thallium uranate in Cmce
functional: r²SCAN
theoretical density: 8.88 g cm⁻³
energy relative to the most stable decomposition products: 5 meV/atom
cohesive energy: 5.27 eV/atom

CaBe2Ge2 in I4/mmm, no spin
functional: r²SCAN
mean atomic volume: 16 A^3/atom
measured: CaBe2Ge2 (P4/nmm): volume 16.03 Å³/atom (diffraction)

Cd2Cu3Ga in R-3m
functional: r²SCAN
mean atomic volume: 15 A^3/atom

BaHf3Ti6C6O6 in C2/m
functional: r²SCAN
mean atomic volume: 13 A^3/atom

Ag3O6TaZn2 in C2/m
functional: the study of doping limits (r2SCAN, against HSE06's band edges)
EF − EV at the p-type doping limit: 0.42 eV
CBM energy minus n-type Fermi-level pinning energy: 1.21 eV
lower of the n-type and p-type doping limits: 0.42 eV

Au3Cu7Pt2Y in Imm2
functional: r²SCAN
net magnetic moment μ: 0.0 μB/atom

Ba3Cl2Ga5KSe10 in P1
functional: r2SCAN+U, at the ground state's structure
Ce(III) 5d level depth below EC (est.): 0.95 eV

CuNi3Zn4(201) surface in P4/mmm
functional: r²SCAN
r2SCAN-calculated hydrogen adsorption energy ΔE_H: -0.59 eV
r²SCAN adsorption energy of CH3: 0.67 eV
E_ads(H) − E_ads(CH3) (r²SCAN): -1.26 eV